We ran DFT (PBE) on the (11-20) surface of ordered CdS0.2Te0.8 (R3m) (4.5 Å thick film) and found that its calculated energy band gap is 2.26 eV. When the (11-20) surface of MgZn3O4 (R-3m) (4.6 Å film) is calculated with HSE03 (remark: doubtful: the step to a band edge, which was taken from another method's bands, may not hold here), the calculated energy band gap is 0.61 eV. Measurements on Mg0.25Zn0.75O (alloy, wurtzite, P63mc) find a band gap of 3.8 eV (film, 300 K, optical absorption). When ordered Sr0.5Ca0.5TiO3 (Fm-3m) is calculated with GW (G0W0 from PBE), the calculated energy band gap is 3.52 eV. When In4GaSb5 (I-4m2) is calculated with optB88-vdW, the calculated energy band gap is 0.00 eV. Measurements on Ga0.2In0.8Sb (alloy, F-43m) find a band gap of 0.23 eV (polycrystal, 300 K, electrical and optical).